DFT results

compound; space group; system; functional; remark; result; measured
AuCuSn2; P-3m1; +0.75% uniaxial strain along [1-100]; revPBE+D3(BJ); doubtful: the k-mesh, or the interpolation on it, may be too coarse; "DOS near EF (about ±0.2 eV) 0.315 states/eV per atom; average Fermi velocity 11.41 10⁵ m/s"; -
lonsdaleite silicon; -; -; GFN1-xTB (tight binding); -; lowest zone-centre optic mode frequency (negative when imaginary) 90.01 cm-1; -
CuAu-ordered AlInAs2; P-4m2; +1.6% uniaxial strain along [110]; PET-OMAD-S (machine-learned potential); without LO-TO splitting; maximum zone-center phonon frequency (no LO-TO splitting) 336 cm-1; -
yttrium oxytelluride; I4/mmm, #139; (001) plane strained biaxially by +2%; GW (G0W0 from PBE); -; calculated Eg (direct) 3.224 eV; -
Li2CaSiO4; P3121; +1.2% uniaxial strain along [0001]; HSE06@PBE; -; calculated Eg (direct) 6.853 eV; -
Al₃As₂Sb; I-4m2, #119; -; PBE+D3; doubtful; "direction-averaged optical dielectric constant 10.57; n_avg (long-wavelength limit, mean over directions) 3.252"; -
Ti₃NbO₈; C222, #21; -; PBEsol; -; E_form -3.04 eV per atom; -
In₃Cu; P6₃/mmc, #194; -; r²SCAN; doubtful: it includes the strain energy of another functional's geometry; E_form 0.16 eV per atom; -
Mo₃NbS₇Se; P3m1, #156; -; GFN1-xTB (tight binding); doubtful: it relaxed to a cell whose proportions differ from the given one's by over 8%; bulk modulus K 53 GPa; -
Ni₄Lu₃YSb₄; P-43m, #215; under 12 GPa pressure; HSE03; -; calculated Eg (direct) 0.306 eV; -
VOTe; Cmmm, #65; -; PBEsol; -; net magnetic moment μ 0.46 μ_B/atom; -
ordered CdS₀.₇₅Se₀.₂₅; Pmm2, #25; (001) biaxial strain, ε∥ = +1.6%, ε⊥ = 0; PBEsol0; -; calculated electronic band gap 2.12 eV; -
CrHfC; Pnma, #62; constrained to the HfMoC lattice; r²SCAN; -; DOS near EF (about ±0.4 eV) 0.667 states/eV per atom; -
AlSb; -; sheet, +1.5% uniaxial strain in its plane, at right angles to a shortest lattice vector; PBEsol; -; "DOS near EF (about ±0.2 eV) 0.484 states/eV per atom; uniaxial stress as force per unit width (positive for tension) 0.200 N/m"; -
MgSrO4; I422; -; HSE06; -; calculated electronic band gap 4.46 eV; -
Ga3AlAs4; I-42m; +3% uniaxial strain along [100]; PBEsol; -; "cell parameter along the c axis 11.27 angstrom; mass density 4.779 g/cm³; mean nearest-neighbour distance 2.471 angstrom; minimum first-shell distance around As 2.469 angstrom; longest center-to-vertex distance in the As coordination polyhedron 2.476 angstrom; mean transverse normal strain -0.920 %"; -
Al₂Ru; I4/mmm, #139; under uniaxial strain of +2% in the [100] direction; PBEsol; -; calculated electronic band gap 0.00 eV; unstrained Al2Ru (Fddd): band gap 0.3 eV (polycrystal, 95% dense, Arrhenius fit of resistivity above 500 K)
PtPdGe₂; P4mm, #99; initial symmetry Pmm2; PBEsol; -; E_form -0.45 eV per atom; -
Co₃Nb₃Ge₂Si; P-62m, #189; -; PET-OMat-S (machine-learned potential); -; volume per atom 14.1 Å³ per atom; -
CrW₃NbN₅; P3m1, #156; (0001) biaxial strain, ε∥ = -1.5%, ε⊥ = 0; PBE; doubtful; maximum local spin moment 0.488 μB; -
VZrC₂; P4/mmm, #123; -; PET-OMat-S (machine-learned potential); -; "Voigt–Reuss–Hill shear modulus 163.8 GPa; Young's modulus E in the Hill approximation 399.5 GPa; elastic constant C11 444.6 GPa; elastic constant C12 154.7 GPa; elastic constant C13 107.0 GPa; elastic constant C33 508.2 GPa"; -
CoBrCl; -; 2D sheet; PBE; -; calculated electronic band gap 0.17 eV; -
AgRbO; I4/mmm, #139; constrained to the CsAgO lattice; r²SCAN; -; calculated electronic band gap 1.70 eV; -
α-quartz silicon dioxide; P3₂21, #154; +3% axial strain along [0001] at fixed cross-section; PBEsol; -; electron effective mass 3.30 m_0; SiO2 (amorphous): electron mass 0.5 m_e (film, tunnelling effective mass, thermally grown thin oxide, Fowler-Nordheim tunnelling)